First-principles data

When Cs2K2ZnP2 (R-3m, #166) is calculated with G0W0 with spin-orbit coupling, the calculated E_gap is 2.13 eV. We ran r2SCAN+rVV10 on Ni3Sn-type La3Al (P63/mmc) and found that its calculated E_gap is 0.00 eV. In experiments on it, the band gap is 0 eV (a metal, no gap). We ran HSE06 on ordered TiNI0.5Br0.5 (Pmmn, #59) and found that its calculated E_gap is 0.62 eV. When 3R-AgScO2 is calculated with GW (G0W0 from r2SCAN), the calculated E_gap is 3.70 eV. When it is measured, the optical gap is 3.8 eV (powder, diffuse reflectance).